Na4P2O7 (P212121): calculated and measured properties

Formation energy
- calculated, r2SCAN: -2.422 eV/atom
- expt.: -3188 kJ/mol, or -2.542 eV/atom (formation enthalpy, 298 K)
- expt.: -3166 kJ/mol, or -2.524 eV/atom (formation enthalpy, rhombic, 298 K)
- expt.: -763.7 kcal/mol, or -2.547 eV/atom (formation enthalpy, 298 K)
- expt.: -760.8 kcal/mol, or -2.538 eV/atom (formation enthalpy, 298 K)

Volume
- calculated, r2SCAN: 12.92 Å³/atom
- expt.: 13.09 Å³/atom (diffraction)

Density
- calculated, r2SCAN: 2.63 g/cm³
- expt.: 2.45 g/cm³ (given as specific gravity)